compound & symmetry & system & experiment & functional & result \\
\hline
RbAlS3 & Cc & - & - & HSE06 hybrid DFT & average volume per atom 28.9 Å³/atom \\
Rb$_3$AuSn$_4$ (010) surface & Pmmn, No. 59 & - & - & r2SCAN meta-GGA & specific surface energy 0.22 J/m^2 \\
trirutile Cr$_2$WO$_6$ & - & - & - & r²SCAN, with HSE06's ε∞ & static dielectric constant κ 18.8 \\
BaPr$_2$ZnS$_5$ & I4/mcm, No. 140 & - & - & r2SCAN meta-GGA & volumetric mass density 4.97 g/cm3; decomposition energy ΔE$_d$ (compound minus competing phases) 5 meV/atom \\
Zn$_2$SiO$_4$-III & Pnma, No. 62 & - & - & r²SCANh & magnetic moment per atom 0.00 μ_B/atom \\
AuGe$_{63}$ & P$\bar{4}$3m, No. 215 & - & - & r2SCAN meta-GGA & magnetic moment per atom 0.00 μ_B/atom \\
GaGeO$_3$ & P$\bar{3}$1m, No. 162 & Ga antisite on the Ge site (GaGe) & - & the study of a defect (r²SCAN, against HSE06's band edges, with one trapped carrier's self-interaction removed) & mid-gap defect formation energy in the most favourable chemical-potential limit 1.29 eV \\
Ho$_2$NiSi$_3$ (011) surface & Fmmm, No. 69 & no spin & - & r2SCAN meta-GGA & work function 3.32 eV \\
ZrSnS$_3$ & Pnma, No. 62 & - & band gap 1.16 eV (powder, optical measurement) & r²SCAN+rVV10 & calculated minimum direct energy gap 1.13 eV \\
InZr$_4$N$_3$ & P6$_3$/mmc, No. 194 & P interstitial (P$_{\mathrm{i}}$) & - & GGA-PBEsol & binding energy of an extra phosphorus atom to the host lattice -2.20 eV; V(host + one P atom) − V(host) 14.8 Å^3; change in total cell magnetisation on addition of one phosphorus atom 0.00 Bohr magnetons \\
Mg$_5$Ag$_3$ & I4/mcm, No. 140 & - & - & GGA-PBEsol & modulus of rigidity 32 GPa; Young's modulus 81 GPa \\
ZrNF & R$\bar{3}$m, No. 166 & - & - & r2SCAN meta-GGA & modulus of rigidity 73 GPa; Young's modulus 193 GPa \\
La$_2$PI$_2$ & P$\bar{3}$m1, No. 164 & - & - & r²SCAN+rVV10 & modulus of rigidity 15 GPa; Young's modulus 38 GPa \\
Lu$_{12}$OsTa$_3$O$_{28}$ & C2, No. 5 & - & - & r2SCAN meta-GGA & heat of formation -3.50 eV/atom \\
ZrNBr (0001) surface & R$\bar{3}$m, No. 166 & - & - & r²SCAN+D4 & specific surface energy 0.10 J/m^2 \\
La2ReO5 & I4/m & - & - & r²SCAN+rVV10 & energy of the self-trapped electron level below the conduction band edge 1.23 eV; electron self-trapping energy 0.55 eV; energy level below the CBM of an electron self-trapped on Re 1.23 eV \\